First-principles data

Li2SeS (space group P63mc) by r²SCAN => formation energy -1.05 eV per atom
fluorite-type CoSi2, Cu_Co, substituted fraction x = 1/8 by GGA-PBE => lattice constant a 5.394 Å, mean distance from the doped site to its 8 nearest neighbours 2.410 Å, change in volume per atom 1.236 %
Zn5S3Se2 (space group I-4m2), Ga substituting for Zn (next to 4 S), 1 in 25 by r2SCAN+D3(BJ)-ATM (remark: doubtful: the moment doesn't fit the electron count, so bands are partly filled on this k-mesh) => net spin moment of the cell 0.750 μB, largest spin moment on one atom 0.175 μB
ordered Zr0.5Ti0.5Te2 (space group P2/m) by PBE+D3(BJ) => density of states within about 0.4 eV of the Fermi level 0.436 states/eV per atom
rhombohedral GeSe (space group R3m) by rev-vdW-DF2 => computed widest gap near the Fermi level 0.441 eV, computed gap between filled and empty levels 0.441 eV; vs lab value: GeSe (orthorhombic, Pnma): band gap 1.16 eV
Ge (space group Ia-3) by GGA-PBE => density 5.487 g/cm³, mean distance to the nearest neighbour 2.478 Å, lattice constant a 7.059 Å, mean distance from Ge to its 4 nearest neighbours 2.524 Å; vs lab value: density 5846 kg/m³ (δ, cubic, metastable, decompressed from high pressure), a = 6.932 Å
SrFe2As2 (101) (space group I4/mmm), t_film = 3.8 Å by GGA-PBE (remark: doubtful) => ionization energy 4.42 eV
orthorhombic Ti3Sn (001), t_film = 4.7 Å by GGA-PBE => work function 4.22 eV
Sn2HfGeN4 (space group Cm), Sb_Sn (site 1 of 2), with 12.5% antimony by GGA-PBEsol (remark: doubtful: the moment doesn't fit the electron count, so bands are partly filled on this k-mesh) => net spin moment of the cell 0.679 μB, largest spin moment on one atom 0.038 μB
Ca2CuO2Cl2 (100) (space group I4/mmm), t_film = 7.7 Å by PET-OMat-S (machine-learned potential) => surface energy 0.64 J/m²
CuNi3Sn2 (001) (space group Immm), t_film = 12.8 Å by GGA-PBEsol => computed band gap 0.00 eV
L12 Fe3Ni by GGA-PBEsol => density of states within about 0.4 eV of the Fermi level 1.432 states/eV per atom, spin polarisation near the Fermi level 11.78 %, largest spin moment on one atom 1.836 μB
Ba2ZrRuO6 (space group P4/mmm), Sr substituting for Ba, 1 in 8 by r²SCAN => substitution energy 0.14 eV
NbSnS4 (space group P2/m), sheet, 4 layers by r2SCAN+D3(BJ) => density of states within about 0.2 eV of the Fermi level 0.425 states/eV per atom
TaWS4 (space group P-6m2), neutral Ta_W, 24-atom supercell, referenced to the pure elements by PBE+D3(BJ) => formation energy -0.71 eV
PbTiO3 (space group R3m) by LDA => computed band gap 2.35 eV
CdHfO3 (space group R3c) by GGA-PBEsol => lattice constant a 5.524 Å, lattice constant c 14.38 Å, density 8.888 g/cm³, mean distance to the nearest neighbour 2.083 Å, shortest distance between two atoms 2.050 Å
Ta2O5 (space group Pbam), Zr substituting for Ta, 1 in 8 by HSE => computed widest gap near the Fermi level 3.890 eV, computed gap between filled and empty levels 0.000 eV, net spin moment of the cell 1 μB, largest spin moment on one atom 0.134 μB; vs lab value: undoped Ta2O5 (phase not stated): band gap 4.0 eV
NiAs-type TiS (10-10), t_film = 11.1 Å by GGA-PBE => work function 3.89 eV
GeSi2N4 (space group Pm) by HSE06@PBE => computed widest gap near the Fermi level 5.065 eV, computed gap between filled and empty levels 5.065 eV
CuPt-ordered GaP0.5As0.5 (11-20), t_film = 3.9 Å by HSEsol => computed band gap 2.35 eV; vs lab value: bulk GaP0.5As0.5 (alloy, F-43m): band gap 2.05 eV
tetragonal Cu2CdGeSe4 (100), t_film = 5.7 Å by GGA-PBE (remark: doubtful: it includes the strain energy of another functional's geometry) => surface energy 0.66 J/m²
AlBN2, Ge_B in a sheet, substituted fraction x = 1/8 by LDA => net spin moment of the cell 1 μB, largest spin moment on one atom 0.105 μB
Cs2MnS2 (space group Ibam) by GGA-PBE => volume 34.1 Å³ per atom; vs lab value: volume 33.54 Å³/atom (diffraction)
trigonal Te (0001) (space group P3121), t_film = 9.9 Å by SCAN (remark: doubtful: it includes the strain energy of another functional's geometry) => surface energy 0.38 J/m²
HfZrN2 (space group P4/mmm), Pb substituting for Zr, under +1% of biaxial strain in the (001) plane, 12.5% Pb by GGA-PBEsol => density of states within about 0.4 eV of the Fermi level 0.297 states/eV per atom
Fe2RuCo3Ni6 (space group Cm) by MACE-MPA-0 (machine-learned potential) => formation energy 0.05 eV per atom
TaSi2, (001) slab, about 9 Å thick, with zirconium in place of the outermost tantalum by GGA-PBE => work function 3.48 eV
ordered Ba0.5Sr0.5, (010) slab, approx. thickness: 13 Å, orientation: {110} (parent cubic basis), substitution: Ca for outermost Ba by GGA-PBEsol => work function 2.58 eV
Mg3La (space group Fm-3m) by r²SCAN => density of states within about 0.4 eV of the Fermi level 0.447 states/eV per atom
CrSb2 (space group Pnnm), (010) surface, 3.4 Å film by r²SCAN (remark: not the ground state) => work function 4.78 eV
CaPbSn2 (space group P2/m) by GGA-PBE (remark: doubtful) => density of states within about 0.4 eV of the Fermi level 0.470 states/eV per atom